Simulation summary

We ran PBEsol on YGa (Cmcm) and found that its V/N is 23.2 Å³/atom. Measurements on YGa (Cmcm) find a volume of 23.79 Å³/atom (diffraction).
We ran MACE-MPA-0 (machine-learned potential) on AgHg$_{2}$BSe$_{4}$ (I$\bar{4}$) (-1.6% biaxial strain in the (001) plane) and found that its V/N is 24.9 Å³/atom.
When MgZnBe$_{2}$Se$_{4}$ (I$\bar{4}$) is calculated with r²SCAN, the V/N is 20.6 Å³/atom.
We ran PBEsol+D3 on BeZn$_{3}$Se$_{4}$ (P$\bar{4}$3m) and found that its V/N is 20.4 Å³/atom.
When Hf$_{2}$TiNbN$_{4}$ (P2/m) is calculated with HSE03, the V/N is 10.8 Å³/atom.
When zinc metagermanate (Amm2) (+2.4% uniaxial strain along [010]) is calculated with rigid-ion Morse (force field), the V/N is 14.1 Å³/atom.
When RuO2 (P42/mnm) (-0.75% biaxial strain in the (001) plane) is calculated with mBEEF, the V/N is 10.3 Å³/atom. Experimentally, unstrained RuO2 (P42/mnm) has a volume of 10.46 Å³/atom (diffraction).
When SrMgZn3 (I-4m2) is calculated with r²SCAN, the V/N is 21.8 Å³/atom.
We ran HSE06 on CuGeSbTe (R3m) and found that its V/N is 27.3 Å³/atom.
When TaNb$_{3}$AsN$_{3}$ (Pmm2) is calculated with OFR2, the V/N is 12.4 Å³/atom.
We ran PET-OMat-S (machine-learned potential) on Ta$_{3}$OsRu$_{2}$Fe$_{3}$Zn$_{3}$ (Imm2) and found that its V/N is 14.1 Å³/atom.
We ran HISS on Cd$_{2}$MnTe$_{3}$ (P6$_{3}$mc) (remark: not the ground state) and found that its V/N is 34.2 Å³/atom.
When Cd$_{2}$Sn$_{2}$As$_{2}$BiSb (C2) (+2.4% uniaxial strain along [100]) is calculated with HSE06, the V/N is 32.5 Å³/atom.
When Tl$_{2}$SnMg$_{2}$Te$_{4}$ (C2/m) is calculated with PET-OMAD-S (machine-learned potential), the V/N is 31.8 Å³/atom.
When Cu2CdPbS2Se2 (Fmm2) is calculated with PBEsol, the V/N is 23.1 Å³/atom.
We ran r²SCAN on TiNiAl$_{2}$ (Cmcm) and found that its V/N is 14.3 Å³/atom.
When ScCoC2 (Amm2) is calculated with r2SCAN+rVV10, the V/N is 10.3 Å³/atom.
We ran PBEsol on K$_{2}$ZnSiTe$_{4}$ (I$\bar{4}$2m) and found that its V/N is 30.5 Å³/atom.
When Y$_{2}$PtAg (Amm2) is calculated with HSE06, the V/N is 23.4 Å³/atom.
When lithium thioantimonate (P$\bar{4}$3m) (+1% biaxial strain in the (001) plane) is calculated with MACE-MPA-0 (machine-learned potential), the V/N is 22.6 Å³/atom.
We ran PBEsol on RhPt3 (I4/mmm) and found that its V/N is 14.6 Å³/atom.
When Ti$_{3}$WAl$_{2}$ (P$\bar{3}$m1) is calculated with r²SCAN, the V/N is 15.9 Å³/atom.
When C40 molybdenum disilicide (-2.4% biaxial strain in the (10-10) plane) is calculated with PBEsol, the V/N is 12.8 Å³/atom. Experimentally, unstrained MoSi2 (I4/mmm) has a volume of 13.42 Å³/atom (diffraction).
We ran LDA on BeHF (I2$_{1}$2$_{1}$2$_{1}$) (remark: doubtful: it relaxed to a cell whose proportions differ from the given one's by over 8%) and found that its V/N is 9.4 Å³/atom.
When BaHfSe$_{3}$ (P$\bar{1}$) is calculated with PET-MAD-S 1.6 (machine-learned potential), the V/N is 29.1 Å³/atom.
When TiPt2S2Se4 (Cm) is calculated with optB88-vdW, the V/N is 21.4 Å³/atom.
We ran r2SCANh+SOC on Cd$_{2}$PbZnSTe$_{3}$ (Amm2) and found that its V/N is 30.3 Å³/atom.
We ran LDA on Li$_{2}$NaTaS$_{4}$ (P$\bar{4}$2m) (+1.5% biaxial strain in the (001) plane) and found that its V/N is 30.2 Å³/atom.
We ran HSE06 on TaRhPt (P63/mmc) and found that its V/N is 15.6 Å³/atom.
When V$_{3}$Mo (C2/m) is calculated with HSE06, the V/N is 13.6 Å³/atom.
We ran LDA on PtI$_{2}$Br$_{2}$ (P2/m) and found that its V/N is 27.4 Å³/atom.
When manganese metal (R$\bar{3}$m) (-2% biaxial strain in the (0001) plane) is calculated with MEAM (force field), the V/N is 12.2 Å³/atom. When unstrained Mn (I-43m) is measured, the volume is 12.20 Å³/atom (diffraction).